Computed values

MnSiO$_3$ [P2$_1$/c] by r²SCAN+D3 (remark: D3 may have made this false) → heat of formation -2.64 eV per atom; vs experimental value: MnSiO3 (P-1): formation enthalpy -302.5 kcal/mol (298 K)
rhombohedral GaF$_3$ by PBEsol → heat of formation -2.62 eV per atom; vs experimental value: formation enthalpy -1163 kJ/mol (298 K)
hexagonal Na$_3$Sb [P6$_3$/mmc] by HSE06+D3 → heat of formation -0.54 eV per atom; vs experimental value: formation enthalpy -197.6 kJ/mol, or -0.512 eV/atom
zinc-blende InSb [F-43m] by r²SCAN+rVV10, corrected for spin-orbit coupling → heat of formation -0.20 eV per atom; vs experimental value: formation enthalpy -30.5 kJ/mol (cubic, 298 K)
NdAlGe [I4$_1$md] by PBEsol → heat of formation -0.72 eV per atom
alpha-Li$_3$N by r2SCAN → heat of formation -0.45 eV per atom; vs experimental value: formation enthalpy -165 kJ/mol (298 K)
α-spodumene (LiAlSi$_2$O$_6$) by optB88-vdW → heat of formation -3.00 eV per atom; vs experimental value: formation enthalpy -3055 kJ/mol (α-spodumene)
grossite (CaAl$_4$O$_7$) by rVV10 → heat of formation -3.25 eV per atom; vs experimental value: formation enthalpy -3.4485 eV/atom (298 K)
Tl$_2$CeP$_2$S$_7$ [P2$_1$/c] by r²SCAN+D3 (remark: D3 may have made this false) → heat of formation -0.91 eV per atom
TaFe$_2$ [P6$_3$/mmc] by HSE06 → heat of formation -0.01 eV per atom; vs experimental value: formation enthalpy -0.199 eV/atom (298 K)
Tl$_6$SI$_4$ [P4/mnc] by r²SCAN+rVV10 → heat of formation -0.65 eV per atom; vs experimental value: formation enthalpy -595.1 kJ/mol (298 K, EMF)
cubic Cu$_3$N by revPBE → heat of formation 0.34 eV per atom; vs experimental value: formation enthalpy 74.4 kJ/mol, or 0.193 eV/atom (D0_9, 298.15 K)
B$_4$C [Cm] by BEEF-vdW → heat of formation -0.11 eV per atom; vs experimental value: B4C (R-3m): formation enthalpy -17.1 kcal/mol (298 K)
ErSi2 [P6/mmm] by AM05 → heat of formation -0.59 eV per atom
In$_2$Te$_3$ [Imm2] by r2SCAN → heat of formation -0.45 eV per atom; vs experimental value: In2Te3 (F-43m): formation enthalpy -191.7 kJ/mol
zincochromite (ZnCr$_2$O$_4$) by PET-OMATPES (a learned potential that was trained on r²SCAN), at its own relaxed structure and not DFT's → heat of formation -2.31 eV per atom; vs experimental value: formation enthalpy -1539 kJ/mol (third-law analysis of published high-temperature equilibria)
monoclinic TlGaSe2 [C2/c] by vdW-DF3-opt2 (remark: it relaxed far from the starting structure) → heat of formation -0.54 eV per atom
cyanospinel K$_2$Cd(CN)$_4$ by B3LYP → heat of formation -0.19 eV per atom
β-K2SO4-type Tl$_2$SeO$_4$ by RPBE (remark: it relaxed far from the starting structure) → heat of formation -0.78 eV per atom; vs experimental value: formation enthalpy -0.935 eV/atom (298 K)
orthorhombic GdScO$_3$ by LAK → heat of formation -3.78 eV per atom
IrSn2 [Fm-3m] by PET-OMat (a learned potential that was trained on PBE), at its own relaxed structure and not DFT's → heat of formation -0.29 eV per atom
Na$_5$Al$_3$F$_{14}$ [P4/mnc] by r²SCAN+D4 → heat of formation -3.54 eV per atom; vs experimental value: formation enthalpy -7581.4 kJ/mol, or -3.5716 eV/atom (chiolite, single crystal, 298.15 K, solid-electrolyte emf)
Cs$_2$Hg$_6$S$_7$ [P4$_2$nm] by vdW-DF3-opt2 → heat of formation -0.46 eV per atom
Na$_2$Ti$_2$As$_2$O [I4/mmm] by r²SCAN+D4 → heat of formation -1.44 eV per atom
InTe [Fm$\bar{3}$m] by BEEF-vdW → heat of formation -0.29 eV per atom; vs experimental value: InTe (I4/mcm): formation enthalpy -17.2 kcal/mol (298 K)
K2Hg3Sn2S8 [Aea2] by vdW-DF3-opt2 → heat of formation -0.56 eV per atom
Na$_3$MoO$_4$Cl [P4/nmm] by r²SCANh → heat of formation -2.19 eV per atom
TiCl4 [P21/c] by optB86b-vdW → heat of formation -1.78 eV per atom
orthorhombic BaCO$_3$ [Pnma] by r²SCANh → heat of formation -2.47 eV per atom; vs experimental value: formation enthalpy -1213 kJ/mol (witherite)
WB$_4$ [P6$_3$/mmc] by PBE → heat of formation -0.24 eV per atom
AuTeI [P2$_1$/c] by revPBE+D3 → heat of formation -0.02 eV per atom
spinel Er$_2$CdS$_4$ by vdW-DF3-opt2 → heat of formation -1.75 eV per atom